Within LAK, Mo substituting for W in MnWO4 (space group P2/c) (1 in 4) is found to have a total magnetic moment per cell of 20 μB and a max. atomic spin moment ms of 4.410 μB.
BiYCl6 (space group P4/mmm) was studied in r²SCAN, where its density equals 2.796 g/cm3, its average nearest-neighbor distance equals 2.643 Å, its average distance from Bi to its 6 nearest neighbors equals 2.691 Å and its average distance from Y to its 6 nearest neighbors equals 2.641 Å.
a ZrHfO4(110) slab (space group I4_1/a) (d_slab = 5.4 Å) was studied in DFT-LDA, where its calculated minimum direct band gap equals 2.816 eV.
AgLaF4 (space group R-3m) was studied in GGA-PBEsol (remark: without LO-TO splitting), where its highest optical phonon frequency at Γ equals 399 cm-1.
Within r²SCAN, a zinc-blende ScN(110) slab (d_slab = 8.6 Å) is found to have a specific surface energy of 1.73 J/m².
In the lab, SnF2 (P212121) shows a volume of 18.11 Å³/atom (diffraction). SnF2 (space group P4_12_12) was studied in GGA-PBE, where its volume per atom equals 19.6 Å^3/atom.
Within GGA-PBEsol, a Pb2Pd(101) slab (space group I4/mcm) (d_slab = 6.8 Å) (remark: doubtful) is found to have an average DOS within approximately ±0.2 eV of the Fermi level of 0.704 states/eV per atom.
Within PET-OMat-S (machine-learned potential), SnSi7C8 (space group Cm) is found to have a polycrystalline shear modulus in the Voigt-Reuss-Hill approximation of 160.6 GPa, a Hill Young's modulus EH of 376.7 GPa, a ν_VRH of 0.173 and an empirically estimated Vickers hardness of 24.25 GPa.
When Fe (Im-3m) is measured, the mean surface energy is 2.1 J/m² (generally measured just below the melting point). Within MACE-MPA-0 (machine-learned potential), a Fe(001) slab (space group Fm-3m) (d_slab = 3.4 Å) is found to have a specific surface energy of 2.15 J/m².
In experiments on undoped NaBr (NaCl structure, Fm-3m), the band gap is 7.5 eV. Within HSE06@PBE, substitutional Li on the Na site in rock-salt NaBr (space group Fm-3m) (substitution level 1/16) is found to have a calculated largest spacing between adjacent energy levels near the Fermi level of 5.334 eV and a calculated E_LUMO − E_HOMO of 5.334 eV.
Within r²SCAN, substitutional Al on the Fe site (site 1 of 3) in Fe3O4 (space group F-43m) (substitution level 1/12) is found to have an average DOS within approximately ±0.4 eV of the Fermi level of 0.387 states/eV per atom, a spin polarisation of the electronic states near the Fermi level of -86.41 %, a total magnetic moment per cell of 31 μB and a max. atomic spin moment ms of 3.692 μB.
Within GGA-PBEsol, a Zn2CaGe2(100) slab (space group P4/nmm) (d_slab = 6.3 Å) is found to have an average nearest-neighbor distance of 2.629 Å, a distance between the top and bottom atomic planes of the slab of 4.657 Å and a minimum interatomic distance of 2.454 Å.